Simulation summary

revTPSS run on CoCu [P63/mmc], ε_biax = +1.5% in the (0001) plane finished: D(E) averaged from about 0.2 eV below to about 0.2 eV above EF = 0.743 states/eV per atom, mean Fermi velocity ⟨vF⟩ = 3.978 10⁵ m/s, spin polarisation of the electronic states near the Fermi level = -56.93 %, maximum local spin moment = 1.633 μB
Stillinger-Weber (force field) run on Cd2HgZn3Te6 [P3m1] finished: mean atomic volume = 31.0 Å^3/atom
optB88-vdW run on Au3Cu [Pm-3m] (remark: doubtful) finished: D(E) averaged from about 0.2 eV below to about 0.2 eV above EF = 0.263 states/eV per atom
DFT-LDA run on cubic ZrO2 [Fm-3m], at 16 GPa (remark: without LO-TO splitting) finished: maximum zone-center phonon frequency (no LO-TO splitting) = 636 cm⁻¹; vs observed: ZrO2 (monoclinic, P21/c) at ambient pressure: highest zone-centre phonon 757 cm⁻¹ (highest Raman-active mode, Raman spectroscopy)
PBE+D3(BJ) run on Na3Bi2 [C2/c] (remark: doubtful) finished: D(E) averaged from about 0.2 eV below to about 0.2 eV above EF = 0.293 states/eV per atom
DFT (PBEsol) run on MgI2, atomically thin sheet finished: mean in-plane stiffness (2D Young's modulus) = 29.00 N/m
Stillinger-Weber (force field) run on Hg6S2Se3Te [P3m1], ε_biax = +2% in the (0001) plane finished: ΔE vs. the undeformed cell = 5.686 meV per atom, ⟨σ∥⟩ (tension positive) = 1.629 GPa
DFT (PBEsol) run on CdBe4S5 [R3m] finished: heat of formation = -0.91 eV/atom
HSE06@PBE run on Ga4Se3Te3 [C2] finished: theoretical bandgap = 1.17 eV
DFT (PBEsol) run on CsYNi4As4 [C2/m] finished: heat of formation = -0.53 eV/atom
DFT (PBE) run on MgZn2S2Se [P3m1], under 3 GPa pressure finished: theoretical bandgap = 1.87 eV
PET-OMat-S (machine-learned potential) run on Ba6In5N [R-3c], ε_biax = -1.2% in the (11-20) plane finished: mean atomic volume = 36.7 Å^3/atom; vs observed: unstrained Ba6In5N (R-3c): volume 35.98 Å³/atom (293 K, diffraction)
DFT (PBE) run on Au4PbBi [F-43m], ε_biax = +0.8% in the (001) plane finished: D(E) averaged from about 0.2 eV below to about 0.2 eV above EF = 0.360 states/eV per atom, ⟨σ∥⟩ (tension positive) = 0.345 GPa
DFT-LDA run on PtMnSb [F-43m] finished: D(E) averaged from about 0.2 eV below to about 0.2 eV above EF = 0.246 states/eV per atom, mean Fermi velocity ⟨vF⟩ = 8.071 10⁵ m/s, spin polarisation of the electronic states near the Fermi level = 99.10 %, maximum local spin moment = 3.608 μB; vs observed: ordered moment 4.02 μB (for Mn, XMCD sum rules)
DFT (PBEsol) run on Sr3HfSn2O9 [Cmmm] (remark: doubtful) finished: direction-averaged hole mass mh (harmonic mean) = 1.093 m0
WC run on TiS2 [P-3m1], +2.25% strain along the [11-20] axis, no transverse cell relaxation (remark: doubtful) finished: D(E) averaged from about 0.2 eV below to about 0.2 eV above EF = 0.176 states/eV per atom
DFT (PBE) run on InAl3Sb4 [Pmm2], ε_biax = -2.25% in the (100) plane (remark: without LO-TO splitting) finished: maximum zone-center phonon frequency (no LO-TO splitting) = 325 cm⁻¹
HSE03 run on LaLuO3 [P3m1] finished: theoretical bandgap = 5.06 eV; vs observed: LaLuO3 (Pnma): optical gap 5.6 eV (at an unstated temperature, on a single crystal)
DFT (PBEsol) run on L10 PtFe [P4/mmm] (remark: not the ground state) finished: net magnetic moment μ = 0.00 μB per atom; vs observed: net moment 1.7 μB/atom
DFT (PBEsol) run on In2AsSb [P3m1] (remark: without LO-TO splitting) finished: maximum zone-center phonon frequency (no LO-TO splitting) = 203 cm⁻¹
BLYP run on antiperovskite Fe3NiN, uniaxial strain ∥ [110]: -0.75% finished: net magnetic moment μ = 1.55 μB per atom; vs observed: unstrained Fe3NiN (Pm-3m): saturation moment per atom 1.43 μB (powder)
DFT (PBE) run on ZrSnHf2Si4O16 [Immm], -2.4% biaxial strain in the (001) plane finished: mean atomic volume = 10.1 Å^3/atom
DFT (PBEsol) run on Al3P2Sb [P3m1] finished: mean atomic volume = 23.2 Å^3/atom
r2SCAN meta-GGA run on GeZr2TiO8 [C2/m] (remark: doubtful: it includes the strain energy of another functional's geometry) finished: heat of formation = -3.09 eV/atom